{"formula": "monoclinic Cu2B2SSe3", "sg": "C2", "xc": "PBEsol", "remark": "doubtful", "one-third of the trace of the high-frequency dielectric tensor": 9.681, "long-wavelength refractive index n∞ averaged over polarisation directions": 3.111}
{"formula": "monoclinic BiLaNa2S4", "sg": "P2/m", "xc": "PBEsol", "one-third of the trace of the high-frequency dielectric tensor": 6.680, "long-wavelength refractive index n∞ averaged over polarisation directions": 2.585}
{"formula": "monoclinic Ba4PN", "sg": "P2/m", "xc": "PBEsol", "remark": "doubtful", "λ": 0.378, "electron MFP at 300 K [nm]": 3.975}
{"formula": "monoclinic GaAlZn2La2", "sg": "Cm", "xc": "PBEsol", "near-Fermi-level density of states (DOS, window half-width ≈ 0.4 eV) [states/eV per atom]": 0.598, "Hill shear modulus [GPa]": 42.04, "Young's modulus E in the Hill approximation [GPa]": 102.5, "highest phonon frequency at q = 0 for the cell used in the calculation [cm⁻¹]": 271.2, "formation energy referenced to the Imm2 phases of LaZnAl and LaZnGa [meV per atom]": 0.657, "Voigt-Reuss-Hill Poisson ratio ν_VRH": 0.219}
{"formula": "orthorhombic Al5P2As3", "sg": "Imm2", "xc": "r²SCAN+D3(BJ)", "theoretical direct band gap [eV]": 1.798}
{"formula": "monoclinic PtNiNb", "sg": "C2/c", "case": "ε_biax = +4.5% in the (001) plane", "xc": "r²SCAN", "near-Fermi-level density of states (DOS, window half-width ≈ 0.2 eV) [states/eV per atom]": 0.691, "ΔE vs. the undeformed cell [meV per atom]": 70.60, "average in-plane stress (σxx + σyy)/2 (tensile > 0) [GPa]": 15.69}
{"formula": "Hf2RuAl3", "sg": "R-3m", "xc": "PET-OMAD-S (machine-learned potential)", "min. optical phonon freq. at Γ (imag. as negative) [cm⁻¹]": 57.70}
{"formula": "monoclinic SnCd2Rb2Te4", "sg": "C2/m", "xc": "r²SCAN", "density [g/cc]": 5.124, "mean nearest-neighbour (NN) spacing [Å]": 3.067, "unit cell dimension a [Å]": 17.25, "unit-cell edge length b [Å]": 4.661, "c [Å]": 8.753, "β (conventional cell) [deg]": 109.3}
{"formula": "rhombohedral Bi2Se3", "sg": "R-3c", "case": "constrained to the Bi2S3 lattice", "xc": "PBEsol", "remark": "without LO-TO splitting", "highest phonon wavenumber at q = 0 (without LO–TO splitting) [cm⁻¹]": 205, "observed": "unstrained Bi2Se3 (R-3m): highest zone-centre phonon = 172.5 cm⁻¹ (Raman)"}
{"formula": "rhombohedral Al3Ga4InAs8", "sg": "R3m", "xc": "PET-OMat-S (machine-learned potential)", "single-crystal elastic constant C44 [GPa]": 32.00, "Voigt-Reuss-Hill Poisson ratio ν_VRH": 0.248, "Vickers hardness HV from an empirical formula [GPa]": 5.491, "vL (polycrystal) [km/s]": 4.875, "transverse acoustic velocity vT in polycrystalline form [km/s]": 2.822, "Debye temperature from elastic constants [K]": 321.4}
{"formula": "hexagonal Nb3Mo2N5", "sg": "P-6m2", "xc": "PET-OMat-S (machine-learned potential)", "atomic volume [Å3/atom]": 11}
{"formula": "monoclinic TaSrP2O8", "sg": "C2/m", "xc": "r²SCAN", "E_f [eV atom⁻¹]": -2.8}
{"formula": "SrFe2Sb2", "sg": "P-3m1", "xc": "PBEsol", "min. optical phonon freq. at Γ (imag. as negative) [cm⁻¹]": 63.82}
{"formula": "trigonal Sn2Ti3S5Se5", "sg": "P3m1", "case": "at 8 GPa", "xc": "r²SCAN+D3(BJ)", "remark": "without LO-TO splitting", "highest phonon wavenumber at q = 0 (without LO–TO splitting) [cm⁻¹]": 387}
{"formula": "rhombohedral GaHf2C", "sg": "R-3m", "case": "constrained to the Ti2GaC lattice", "xc": "r²SCAN", "bulk resistivity at room temperature [μΩ·cm]": 13}
{"formula": "cubic AuAt", "sg": "F-43m", "xc": "r²SCAN", "E_f [eV atom⁻¹]": 0.0}
{"formula": "hexagonal LiNaO2", "sg": "P63/mmc", "xc": "r²SCAN", "atomic volume [Å3/atom]": 10}
{"formula": "trigonal ZrLiSe2", "sg": "P-3m1", "case": "under uniaxial strain of +1.5% in the [0001] direction", "xc": "r²SCAN", "remark": "without LO-TO splitting", "highest phonon wavenumber at q = 0 (without LO–TO splitting) [cm⁻¹]": 307}
{"formula": "AlB4P5", "sg": "R3m", "xc": "TM", "E_f [eV atom⁻¹]": -0.2}
{"formula": "tetragonal B4AsSb3", "sg": "I-42m", "xc": "HSE06", "theoretical direct band gap [eV]": 1.410}
{"formula": "trigonal WHf2Se4Te2", "sg": "P3m1", "xc": "r²SCAN+rVV10", "atomic volume [Å3/atom]": 25}
{"formula": "Mg3BN3", "sg": "P63/m", "xc": "PET-OMAD-S (machine-learned potential)", "Hill shear modulus [GPa]": 87.73, "Young's modulus E in the Hill approximation [GPa]": 217.0, "single-crystal elastic constant C11 [GPa]": 273.4, "single-crystal elastic constant C12 [GPa]": 61.83, "single-crystal elastic constant C13 [GPa]": 94.47, "single-crystal elastic constant C33 [GPa]": 193.1}
{"formula": "In3GaN2Sb2", "sg": "C2/m", "xc": "r²SCAN", "atomic volume [Å3/atom]": 20}
{"formula": "wurtzite GaAs", "sg": "P63mc", "case": "-1.5% biaxial strain in the (11-20) plane", "xc": "PET-OMAD-S+D3(BJ) (machine-learned potential)", "ΔE vs. the undeformed cell [meV per atom]": 4.147, "average in-plane stress (σxx + σyy)/2 (tensile > 0) [GPa]": -2.055}
{"formula": "tetragonal SiS2", "sg": "I-42d", "xc": "PBEsol", "atomic volume [Å3/atom]": 22, "observed": "volume = 21.34 Å³/atom (diffraction)"}
{"formula": "tetragonal AlGa2ScN4", "sg": "P-42m", "case": "ε_biax = -1.6% in the (100) plane", "xc": "PBEsol", "ΔE vs. the undeformed cell [meV per atom]": 4.175, "average in-plane stress (σxx + σyy)/2 (tensile > 0) [GPa]": -3.383}
{"formula": "monoclinic Zr4CN2O", "sg": "P2/m", "xc": "PBEsol", "atomic volume [Å3/atom]": 12}
{"formula": "cubic NaCs3Se", "sg": "Pm-3m", "xc": "PBEsol", "remark": "doubtful", "one-third of the trace of the high-frequency dielectric tensor": 8.157, "long-wavelength refractive index n∞ averaged over polarisation directions": 2.856}
{"formula": "rhombohedral Zn2CdCaTe4", "sg": "R3m", "xc": "PBEsol", "remark": "doubtful: the cell is unstable against strain in DFT", "single-crystal elastic constant C11 [GPa]": 52.98, "single-crystal elastic constant C12 [GPa]": 31.97, "single-crystal elastic constant C13 [GPa]": 26.44, "single-crystal elastic constant C33 [GPa]": 76.81, "single-crystal elastic constant C44 [GPa]": -22.18}
{"formula": "pseudocubic Si3P4", "sg": "P-43m", "xc": "MGGAC", "electron effective mass [m₀]": 0.41}
{"formula": "cubic Cu3PSe4", "sg": "P-43m", "xc": "r²SCAN", "remark": "without LO-TO splitting", "highest phonon wavenumber at q = 0 (without LO–TO splitting) [cm⁻¹]": 319}
{"formula": "tetragonal Ru2TaZr", "sg": "P4/mmm", "xc": "HSE06", "single-crystal elastic constant C13 [GPa]": 163.8, "single-crystal elastic constant C33 [GPa]": 295.7, "single-crystal elastic constant C44 [GPa]": 78.49, "Voigt-Reuss-Hill Poisson ratio ν_VRH": 0.319, "vL (polycrystal) [km/s]": 5.389, "transverse acoustic velocity vT in polycrystalline form [km/s]": 2.780}